Relaxed structures from a DFT study of Rh on Ga's site in GaAs (F-43m)

They can include metastable forms and reference structures, such as a clean host or a free molecule. Learned potentials proposed many of the starting structures, and made any amorphous part.

A periodic cell (As27Ga26Rh, charge -2), relaxed in HSE06 with forces of up to 0.11 eV/Å left:
54
Lattice="-8.502 0 8.502 0 8.502 8.502 -8.502 8.502 0" pbc="T T T"
As -4.253 4.242 4.25
As -7.079 7.074 4.237
As -9.907 9.921 4.232
Ga -5.673 5.668 5.682
Ga -8.495 8.496 5.652
Ga -11.348 11.306 5.666
As -7.087 4.231 7.091
As -9.924 7.09 7.086
As -4.221 7.076 7.082
As -12.788 9.918 7.097
As -7.07 9.916 7.078
As -9.929 12.735 7.074
Rh -8.5 0.109 8.505
Ga -8.502 5.66 8.502
Ga -11.365 8.496 8.508
Ga -5.64 8.496 8.495
Ga -8.502 11.331 8.502
Ga -11.286 14.188 8.534
Ga -14.196 11.324 8.573
As -9.784 15.618 9.813
As -9.914 4.231 9.915
As -12.784 7.077 9.922
As -7.079 7.09 9.919
As -15.584 9.878 9.945
As -9.932 9.915 9.927
As -4.216 9.918 9.907
As -7.076 12.739 9.928
As -12.745 12.774 9.919
Ga -11.334 5.668 11.32
Ga -14.178 8.546 11.34
Ga -16.941 11.332 11.326
Ga -5.661 11.306 11.334
Ga -14.151 14.18 11.349
Ga -8.53 14.178 11.308
Ga -11.257 16.967 11.268
Ga -8.509 8.496 11.351
Ga -11.352 11.347 11.354
As -9.924 7.073 12.766
As -12.749 9.912 12.756
As -7.096 9.92 12.772
As -15.579 12.775 12.758
As -9.922 12.771 12.752
As -12.75 15.63 12.754
Ga -11.324 8.547 14.17
Ga -14.148 11.347 14.156
Ga -8.566 11.329 14.183
Ga -16.978 14.179 14.199
Ga -11.353 14.175 14.158
Ga -14.248 16.967 14.237
As -9.917 9.88 15.567
As -12.756 12.772 15.591
As -15.719 15.619 15.696
Ga -11.308 11.322 16.933
Ga -14.218 14.188 16.967

A periodic cell (As27Ga26Rh, charge -2), relaxed in DD-RSH-CAM with forces of up to 0.14 eV/Å left:
54
Lattice="-8.502 0 8.502 0 8.502 8.502 -8.502 8.502 0" pbc="T T T"
As -4.253 4.242 4.25
As -7.08 7.071 4.239
As -9.91 9.921 4.232
Ga -5.674 5.665 5.683
Ga -8.495 8.497 5.652
Ga -11.347 11.306 5.667
As -7.088 4.227 7.091
As -9.924 7.092 7.086
As -4.222 7.073 7.082
As -12.789 9.918 7.095
As -7.07 9.916 7.078
As -9.929 12.738 7.074
Rh -8.5 0.126 8.506
Ga -8.502 5.66 8.502
Ga -11.366 8.497 8.508
Ga -5.639 8.496 8.496
Ga -8.502 11.332 8.502
Ga -11.284 14.192 8.539
Ga -14.195 11.32 8.573
As -9.789 15.631 9.816
As -9.913 4.228 9.915
As -12.783 7.074 9.922
As -7.079 7.091 9.919
As -9.933 9.916 9.926
As -4.216 9.917 9.91
As -7.077 12.741 9.928
As -12.745 12.774 9.916
As -15.575 9.873 9.951
Ga -11.333 5.665 11.319
Ga -14.172 8.539 11.345
Ga -16.94 11.328 11.326
Ga -5.662 11.306 11.333
Ga -14.151 14.18 11.349
Ga -8.534 14.183 11.306
Ga -11.26 16.962 11.271
Ga -8.509 8.496 11.352
Ga -11.352 11.348 11.353
As -9.924 7.07 12.764
As -12.749 9.914 12.756
As -7.094 9.92 12.772
As -15.581 12.775 12.759
As -9.92 12.772 12.752
As -12.75 15.628 12.754
Ga -11.329 8.541 14.166
Ga -14.149 11.348 14.157
Ga -8.565 11.325 14.183
Ga -16.974 14.184 14.202
Ga -11.353 14.175 14.158
Ga -14.245 16.962 14.234
As -9.924 9.875 15.562
As -12.756 12.772 15.594
As -15.714 15.632 15.693
Ga -11.309 11.318 16.933
Ga -14.22 14.191 16.963
